rVV10 gives the (11-20) surface plane of MgS2 (space group R-3m) (3.9 Å film) a calculated lowest direct band-gap energy E_dir of 1.956 eV. HSE03 gives a sheet of Bi2Te3 (space group R-3m) (3 layers) a calculated lowest direct band-gap energy E_dir of 0.662 eV. As measured, bulk Bi2Te3 (R-3m) has a smallest direct gap of 0.18 eV. HSE06@PBE gives the (11-20) surface of NaBiSe2 (space group R3m) (4.9 Å film) a calculated lowest direct band-gap energy E_dir of 2.082 eV. HSEsol predicts that tetragonal zircon BiVO4 (space group I41/amd) has a calculated lowest direct band-gap energy E_dir of 3.683 eV. DFT-HSE06 gives the (100) surface of BaTe3 (space group P-421m) (7.9 Å film) a calculated lowest direct band-gap energy E_dir of 1.732 eV. DFT-HSE06 gives the (11-20) surface plane of LiSbTe2 (space group R-3m) (4.3 Å film) a calculated lowest direct band-gap energy E_dir of 1.928 eV. DFT-PBE predicts that the (100) surface plane of ordered Sn0.5Si0.5O2 (space group P-421m) (9.1 Å film) has a calculated lowest direct band-gap energy E_dir of 1.839 eV. HSE06@PBE predicts that a two-dimensional structure of BN (space group P-6m2) (2 layers) has a calculated lowest direct band-gap energy E_dir of 5.926 eV. In the lab, BN (hexagonal (h-BN), P63/mmc) shows a smallest direct gap of 6.4 eV (film, 300 K, photocurrent spectroscopy). DFT-r2SCAN gives the (110) surface plane of zinc-blende Si0.5Ge0.5 (5.9 Å film, hydrogen-capped) a calculated lowest direct band-gap energy E_dir of 1.775 eV. r2SCAN+rVV10 predicts that the (0001) surface plane of trigonal Te (space group P3121) (6.0 Å film) has a calculated lowest direct band-gap energy E_dir of 1.237 eV. Measurements on bulk Te (P3121) find a band gap of 0.34 eV (300 K). DFT-PBE predicts that the (0001) surface plane of corundum-type In2O3 (space group R-3c) (7.4 Å film) has a calculated lowest direct band-gap energy E_dir of 1.536 eV. In experiments on bulk In2O3 (cubic bixbyite, Ia-3), the band gap is 2.7 eV (single crystal, photoemission). HSE06@PBE predicts that the (110) surface plane of SnSeS (space group Imma) (5.4 Å film) has a calculated lowest direct band-gap energy E_dir of 1.774 eV. DFT-PBE predicts that the (11-20) surface plane of LaCuNCl (space group R3m) (8.0 Å film) has a calculated lowest direct band-gap energy E_dir of 1.858 eV. optB86b-vdW gives the (100) surface plane of SnSi2Ge3 (space group I-4m2) (8.1 Å film, hydrogen-capped) a calculated lowest direct band-gap energy E_dir of 0.853 eV. DFT-PBE gives the (11-20) surface of Al2PAs (space group R3m) (6.0 Å film) a calculated lowest direct band-gap energy E_dir of 0.359 eV. vdW-DF2 predicts that the (010) surface plane of orthorhombic ZnAs (11.0 Å film) has a calculated lowest direct band-gap energy E_dir of 1.116 eV. rSCAN predicts that the (11-20) surface plane of NaBiS2 (space group R-3m) (4.1 Å film) has a calculated lowest direct band-gap energy E_dir of 2.835 eV. When NaBiS2 (alloy, Fm-3m) is measured, the band gap is 1.4 eV (nanostructure, optical absorption). HSEsol predicts that the (11-20) surface of Cd2SSe (space group P3m1) (6.4 Å film) has a calculated lowest direct band-gap energy E_dir of 2.714 eV. HSE06@PBE gives the (110) surface plane of zinc-blende CdSe (10.8 Å film) a calculated lowest direct band-gap energy E_dir of 2.031 eV. When bulk CdSe (sphalerite, F-43m) is measured, the band gap is 1.7 eV (300 K, direct). PBE0@PBE gives the (11-20) surface of BiSb (space group R3m) (4.5 Å film) (remark: doubtful: the step to a band edge, which was taken from another method's bands, may not hold here) a calculated lowest direct band-gap energy E_dir of 0.837 eV. HSE06@PBE predicts that the (010) surface plane of Ga3P2As (space group Imm2) (5.8 Å film) has a calculated lowest direct band-gap energy E_dir of 1.604 eV. HSE06@PBE gives ordered GaP0.5As0.5 (space group P-4m2) a calculated lowest direct band-gap energy E_dir of 1.954 eV. In experiments on GaP0.5As0.5 (alloy, F-43m), the smallest direct gap is 2.04 eV (polycrystal, 1e+17 carriers per cm³, 300 K, electroreflectance). PW91 gives the (100) surface plane of LaSi2TaO8 (space group I-4m2) (10.3 Å film) a calculated lowest direct band-gap energy E_dir of 3.062 eV. HSE06@PBE predicts that the (110) surface plane of rutile SnO2 (space group P42/mnm) (6.8 Å film) has a calculated lowest direct band-gap energy E_dir of 2.673 eV. In the lab, SnO2 (P42/mnm) shows a band gap of 3.6 eV (n-type). rSCAN gives a sheet of GeC (space group P-6m2) (1 layer) a calculated lowest direct band-gap energy E_dir of 2.313 eV. DFT-PBE predicts that CdZnSSe (space group P3m1) has a calculated lowest direct band-gap energy E_dir of 1.084 eV. Measurements on Cd0.5Zn0.5S0.5Se0.5 (wurtzite, P63mc) find a band gap of 2.45 eV (film, 300 K, optical transmission). r2SCAN+D4 predicts that a two-dimensional structure of Sb2SSeTe (space group R3m) (2 layers) has a calculated lowest direct band-gap energy E_dir of 0.444 eV. DFT-r2SCAN gives the (110) surface of LiI (space group Fm-3m) (8.5 Å film) a calculated lowest direct band-gap energy E_dir of 4.431 eV. As measured, bulk LiI (NaCl structure, Fm-3m) has a band gap of 6.1 eV. rev-vdW-DF2 gives the (010) surface plane of γ-Y2Si2O7 (10.8 Å film) a calculated lowest direct band-gap energy E_dir of 4.017 eV. HSE06@PBE gives beta-GaS (space group P63/mmc) a calculated lowest direct band-gap energy E_dir of 2.556 eV. Experimentally, GaS (P63/mmc) has a smallest direct gap of 2.92 eV (modulated reflectance at room temperature). DFT-PBE gives the (11-20) surface plane of GaAlB2N4 (space group P3m1) (5.8 Å film) a calculated lowest direct band-gap energy E_dir of 2.019 eV. PBE0@PBE predicts that a two-dimensional structure of HfSn2Se6 (space group C2/m) (2 layers) has a calculated lowest direct band-gap energy E_dir of 2.176 eV.